{"formula": "Ag2 Ge1 K2 S4", "sg": "Fddd, #70", "expt.": "Ag2 Ge1 K2 S4 (C2/c): volume = 24.66 Å³/atom (diffraction)", "xc": "r2SCAN+rVV10", "average volume per atom [Å³/atom]": 24.2}
{"formula": "B1 Ni2 Rh1", "sg": "Cmcm, #63", "xc": "r²SCAN", "average volume per atom [Å³/atom]": 10.1}
{"formula": "CsICl", "sg": "I4/mmm", "xc": "r²SCAN", "average volume per atom [Å³/atom]": 46.2}
{"formula": "Ca2PI", "sg": "R-3m", "expt.": "volume = 29.75 Å³/atom (diffraction)", "xc": "r2SCAN+rVV10", "average volume per atom [Å³/atom]": 29.2}
{"formula": "F6 Mg2 Sn1", "sg": "P-31m, #162", "xc": "HSE", "average volume per atom [Å³/atom]": 13.8}
{"formula": "Mn1 O4 Ti2", "sg": "I4_1/a, #88", "xc": "r2SCAN+U", "average volume per atom [Å³/atom]": 11.6}
{"formula": "Cr3 Cu4 Fe1 O8", "sg": "R-3m, #166", "xc": "r2SCAN+U", "average volume per atom [Å³/atom]": 11.1}
{"formula": "Bi1 Gd1 Hf1 O2", "sg": "Cmcm, #63", "xc": "r²SCAN", "average volume per atom [Å³/atom]": 18.0}
{"formula": "B4 Ce2 Co9 U4", "sg": "P6/mmm, #191", "xc": "r²SCAN", "average volume per atom [Å³/atom]": 12.9}
{"formula": "Ge1 Ni1 Zr1", "sg": "Pnma, #62", "xc": "r²SCAN", "average volume per atom [Å³/atom]": 15.5}
{"formula": "B1 H1 La1 Pt1", "sg": "P4/nmm, #129", "xc": "r²SCAN", "average volume per atom [Å³/atom]": 15.3}
{"formula": "Au1 Ca4 Hg3", "sg": "P4/mmm, #123", "xc": "r²SCAN", "average volume per atom [Å³/atom]": 25.7}
{"formula": "Mg4 Ni1 S5", "sg": "R-3m, #166", "xc": "r2SCAN+rVV10", "average volume per atom [Å³/atom]": 16.8}
{"formula": "TlAlTe2", "sg": "I-42d", "xc": "HSEsol", "average volume per atom [Å³/atom]": 33.4}
{"formula": "YMgGaSi2", "sg": "P3m1", "xc": "r²SCAN", "average volume per atom [Å³/atom]": 21.1}
{"formula": "Br7 Ca1 Fe1 Sb1", "sg": "P-1, #2", "xc": "r2SCAN+rVV10", "average volume per atom [Å³/atom]": 31.6}
{"formula": "F2 O1 U1", "sg": "P6_3/mmc, #194", "xc": "r2SCAN+rVV10", "average volume per atom [Å³/atom]": 12.2}
{"formula": "beta-BiI", "expt.": "volume = 39.78 Å³/atom (diffraction)", "xc": "r2SCAN+D3", "average volume per atom [Å³/atom]": 40.9}
{"formula": "Al2 Mg5 Po3 Se5", "sg": "Cm, #8", "xc": "r2SCAN+rVV10", "average volume per atom [Å³/atom]": 29.9}
{"formula": "LiV2O5", "sg": "C2/m", "expt.": "LiV2O5 (Cmcm): volume = 12.53 Å³/atom (diffraction)", "xc": "r2SCAN+U", "average volume per atom [Å³/atom]": 11.3}
{"formula": "Co1 F4 Rb1", "sg": "P4/mbm, #127", "xc": "r²SCAN", "average volume per atom [Å³/atom]": 15.0}
{"formula": "Fe1 P1 Se1", "sg": "P2_1/c, #14", "xc": "r2SCAN+rVV10", "average volume per atom [Å³/atom]": 14.4}
{"formula": "HP-LaPtSn", "case": "no spin", "expt.": "LaPtSn (Pnma): volume = 23.63 Å³/atom (diffraction)", "xc": "GGA-PBE", "average volume per atom [Å³/atom]": 24.2}
{"formula": "As2 Ba1 Sr2", "sg": "P-3m1, #164", "xc": "r²SCAN", "average volume per atom [Å³/atom]": 36.5}
{"formula": "Na1 Sc1 Se2", "sg": "R-3m, #166", "xc": "r2SCAN+rVV10", "average volume per atom [Å³/atom]": 22.6}
{"formula": "Ba1 Hg1 Pb1", "sg": "P6_3/mmc, #194", "xc": "r2SCAN+rVV10", "average volume per atom [Å³/atom]": 34.5}
{"formula": "Ga1 Pd1 Y1", "sg": "Pnma, #62", "xc": "r²SCAN", "average volume per atom [Å³/atom]": 19.6}
{"formula": "Ce3 Cs5 F18 Na4", "sg": "Cm, #8", "xc": "r2SCAN+U", "average volume per atom [Å³/atom]": 19.3}
{"formula": "K2 O4 S1", "sg": "C2/m, #12", "expt.": "K2 O4 S1 (Pnma): volume = 15.36 Å³/atom (200 K, diffraction)", "xc": "GGA-PBE", "average volume per atom [Å³/atom]": 16.7}
{"formula": "Cr3 K1 O6", "sg": "P2/m, #10", "xc": "r2SCAN+U", "average volume per atom [Å³/atom]": 12.8}
{"formula": "Fe3TiO6", "sg": "P1", "xc": "r2SCAN+U", "average volume per atom [Å³/atom]": 10.6}
{"formula": "Li4 O8 Si3", "sg": "P-4, #81", "xc": "r²SCAN", "average volume per atom [Å³/atom]": 10.2}